Computed values

Ca$_{4}$SbAs in P4/mmm by r2SCAN meta-GGA -> D(E) averaged from about 0.2 eV below to about 0.2 eV above E$_{F}$ 0.425 states/eV per atom, Drude plasma energy ħω_p averaged over directions 3.082 eV, Drude ħω_p (ab-plane component) 3.041 eV, ħω_p,c 3.164 eV, directionally averaged resistivity–mean free path product 27.12 10⁻¹⁶ Ω m², product of resistivity and electron mean free path in the ab plane 27.56 10⁻¹⁶ Ω m²
TiTaN$_{2}$ in Pmc2$_{1}$ by DFT (PBEsol) -> D(E) averaged from about 0.2 eV below to about 0.2 eV above E$_{F}$ 0.483 states/eV per atom, G$_{VRH}$ 70.71 GPa, E$_{VRH}$ 190.8 GPa, Poisson's ratio (Voigt–Reuss–Hill average) 0.349, longitudinal wave speed c$_{L}$ in a polycrystal 5.931 km/s, polycrystalline shear wave velocity 2.855 km/s
AlTiIrNb in F-43m by DFT (PBEsol) (remark: not the ground state) -> D(E) averaged from about 0.2 eV below to about 0.2 eV above E$_{F}$ 1.055 states/eV per atom, Fermi velocity averaged over the Fermi surface 2.524 10⁵ m/s, spin polarization P close to the Fermi level -0.74 %, largest local magnetic moment (spin contribution) 1.202 μB
Pt$_{2}$Nb$_{3}$ in I4/mmm by r2SCAN meta-GGA -> D(E) averaged from about 0.2 eV below to about 0.2 eV above E$_{F}$ 0.679 states/eV per atom
SnHgBa in P-6m2 by WC -> D(E) averaged from about 0.2 eV below to about 0.2 eV above E$_{F}$ 0.323 states/eV per atom, Fermi velocity averaged over the Fermi surface 3.268 10⁵ m/s
Ru$_{3}$Ti$_{2}$Ta in P4/mmm by r2SCAN meta-GGA -> D(E) averaged from about 0.2 eV below to about 0.2 eV above E$_{F}$ 0.539 states/eV per atom
Nb$_{2}$Ti$_{2}$CN$_{3}$ in Amm2 by BEEF-vdW -> D(E) averaged from about 0.2 eV below to about 0.2 eV above E$_{F}$ 0.729 states/eV per atom
Sn2S2SeTe in P3m1, +0.5% uniaxial strain along [1-100] by rVV10 -> D(E) averaged from about 0.2 eV below to about 0.2 eV above E$_{F}$ 0.272 states/eV per atom, energy relative to the unstrained structure 0.083 meV per atom, tension-positive uniaxial stress 0.268 GPa
Hf$_{2}$NS in P6$_{3}$/mmc by r2SCAN meta-GGA -> D(E) averaged from about 0.2 eV below to about 0.2 eV above E$_{F}$ 0.387 states/eV per atom
Zr$_{3}$CN in R-3 by DFT (PBEsol) -> D(E) averaged from about 0.2 eV below to about 0.2 eV above E$_{F}$ 0.732 states/eV per atom, G$_{VRH}$ 98.54 GPa, E$_{VRH}$ 253.5 GPa, single-crystal elastic constant C11 324.2 GPa, single-crystal elastic constant C12 150.4 GPa, single-crystal elastic constant C13 120.7 GPa
PdRuSi$_{2}$ in P4/mmm by HSEsol -> D(E) averaged from about 0.2 eV below to about 0.2 eV above E$_{F}$ 0.258 states/eV per atom, Fermi velocity averaged over the Fermi surface 7.429 10⁵ m/s
Rh$_{3}$Ca$_{2}$P in R-3m by HSE06 hybrid DFT -> D(E) averaged from about 0.2 eV below to about 0.2 eV above E$_{F}$ 0.381 states/eV per atom, G$_{VRH}$ 54.73 GPa, E$_{VRH}$ 144.5 GPa, single-crystal elastic constant C11 229.9 GPa, single-crystal elastic constant C12 74.99 GPa, single-crystal elastic constant C13 91.93 GPa
MnGa4 in Pnnm by DFT (PBEsol) (remark: not the ground state) -> D(E) averaged from about 0.2 eV below to about 0.2 eV above E$_{F}$ 0.457 states/eV per atom, spin polarization P close to the Fermi level -8.77 %, largest local magnetic moment (spin contribution) 3.295 μB [experimental value: MnGa4 (cubic PtHg4 type, Im-3m): ordered moment 0.8 μB (for Mn, 1.5 K, neutron powder diffraction)]
CaGe in Cmcm by WC -> D(E) averaged from about 0.2 eV below to about 0.2 eV above E$_{F}$ 0.448 states/eV per atom
CuAgSb in F-43m, biaxially strained by -3% in the (001) plane by DFT (PBEsol) -> D(E) averaged from about 0.2 eV below to about 0.2 eV above E$_{F}$ 0.332 states/eV per atom, Fermi velocity averaged over the Fermi surface 9.815 10⁵ m/s, mean in-plane normal stress in the tension-positive convention -2.791 GPa
MoSnSSe3 in P3m1 by optB88-vdW -> D(E) averaged from about 0.2 eV below to about 0.2 eV above E$_{F}$ 0.374 states/eV per atom
Ir$_{4}$ScSr in F-43m, fixed SrYIr$_{4}$ cell by r2SCAN meta-GGA -> D(E) averaged from about 0.2 eV below to about 0.2 eV above E$_{F}$ 0.895 states/eV per atom
Ru$_{2}$VZr in Fm-3m by TM -> D(E) averaged from about 0.2 eV below to about 0.2 eV above E$_{F}$ 1.110 states/eV per atom, Fermi velocity averaged over the Fermi surface 2.453 10⁵ m/s
SnGe$_{4}$C in I-4m2 by SOGGA -> D(E) averaged from about 0.2 eV below to about 0.2 eV above E$_{F}$ 0.257 states/eV per atom
MnAgZnIn in P4mm, -2.25% uniaxial strain along [110], other dimensions held by AM05 (remark: doubtful) -> D(E) averaged from about 0.2 eV below to about 0.2 eV above E$_{F}$ 0.523 states/eV per atom, spin polarization P close to the Fermi level -16.07 %
WCu3Al4 in Cmmm by LDA (VWN) -> D(E) averaged from about 0.2 eV below to about 0.2 eV above E$_{F}$ 0.327 states/eV per atom
AlW in P4/nmm, fixed WSi cell by LAK -> D(E) averaged from about 0.2 eV below to about 0.2 eV above E$_{F}$ 0.410 states/eV per atom, Fermi velocity averaged over the Fermi surface 4.803 10⁵ m/s
VTa$_{2}$ in P4/nmm by GAM -> D(E) averaged from about 0.2 eV below to about 0.2 eV above E$_{F}$ 1.484 states/eV per atom
Pd$_{3}$W in I4/mmm, P = 2.5 GPa by DFT-LDA -> D(E) averaged from about 0.2 eV below to about 0.2 eV above E$_{F}$ 0.663 states/eV per atom, Fermi velocity averaged over the Fermi surface 3.909 10⁵ m/s